First-principles data

Ta5Sn2Si in I4/mcm was studied in DFT-r2SCAN, where its avg. Im ε_inter for λ from 800 to 2500 nm equals 41.

Within DFT-HSE06, CsAu(IO3)4 in C2 is found to have a calculated smallest direct band-gap energy Eg,dir of 3.72 eV, a calculated E_gap with SO coupling of 3.74 eV and a calculated direct gap Eg,dir with spin-orbit coupling included of 3.76 eV. Measurements on it find a band gap of 2.6 eV.

Y4Mg3 in P6/mmm was studied in DFT-r2SCAN, where its average QTAIM charge of Y equals 0.51 e and its average QTAIM charge of Mg equals -0.68 e.

Within r2SCAN shifted to the HSE06 gap + spin-orbit coupling, Cs4PtTe in P4/mmm is found to have a calculated optical absorption onset relative to Eg of 0.41 eV, a lowest photon energy with direct absorption coefficient α_dir ≥ 10 μm⁻¹ of 3.09 eV, a direct optical absorption coefficient α at λ = 589 nm of 0.93 per μm and an ideal solar cell efficiency η (thickness L = 0.5 μm, direct absorption) of 17.1 %.

Cs3Tl2I2Br5 in I4/mmm was studied in r2SCAN+rVV10, where its visible light transmission (VLT) through a 10 nm film equals 79 %, its hyperbolic window width equals 0.20 eV and its avg. Im ε_inter for λ from 800 to 2500 nm equals 1.9.

Within DFT-r2SCAN, antiperovskite Co3SnC in Pm-3m is found to have an avg. Bader vol. (Co) of 10.5 Å3, an avg. Bader vol. (Sn) of 16.2 Å3 and an avg. Bader vol. (C) of 8.3 Å3.

LaNi2GeN in Cmcm was studied in DFT-r2SCAN, where its hyperbolic window width equals 0.00 eV and its avg. Im ε_inter for λ from 800 to 2500 nm equals 32.

MgAg6Al2 in C2/c was studied in DFT-r2SCAN, where its volume equals 17 Å^3/atom.

Within r2SCAN+rVV10, RhPoCl in C2/m is found to have an effective mass of electrons in the layer plane of 0.42 m₀, a me* (DOS) of 1.3 m₀, a CB effective density of states at room temperature of 3.7e+19 cm^-3, a spacing of the two lowest CBs of 0.33 eV, a hole effective mass of 1.2 m₀ and a mh* (∥ layers) of 1.4 m₀.

Rb3AuO in P63/mmc was studied in r2SCAN + spin-orbit coupling, where its valence-band spin splitting equals 0.00 meV, its valence-band spin-splitting constant equals 0.00 eV Å, its conduction-band spin splitting equals 0.00 meV and its spin-splitting coefficient αCB equals 0.00 eV Å.

Within DFT-r2SCAN, Sc2MoNi9 in P4/mmm is found to have an average QTAIM charge of Sc of 1.51 e, an average QTAIM charge of Mo of 0.76 e and an average QTAIM charge of Ni of -0.42 e.

AcBeZrN3 in P2_1/m was studied in DFT-HSE06, where its calculated smallest direct band-gap energy Eg,dir equals 1.35 eV, its calculated E_gap with SO coupling equals 1.25 eV and its calculated direct gap Eg,dir with spin-orbit coupling included equals 1.25 eV.

SrCaZn2 in P4/mmm was studied in DFT-r2SCAN, where its ε2^inter(3 eV) equals 4.3 and its ε2^inter(5 eV) equals 3.7.

Li4MnV3(PO4)4 in Pm was studied in r2SCAN+U, where its electron effective mass equals 0.62 m₀.

Within r2SCAN+rVV10, K2NaIn3I6 in C2/m is found to have a volume of 41 Å^3/atom.

TiPt7 in I4/mmm was studied in DFT-r2SCAN, where its resistivity × MFP, worst axis equals 21.4 ×10⁻¹⁶ Ω m².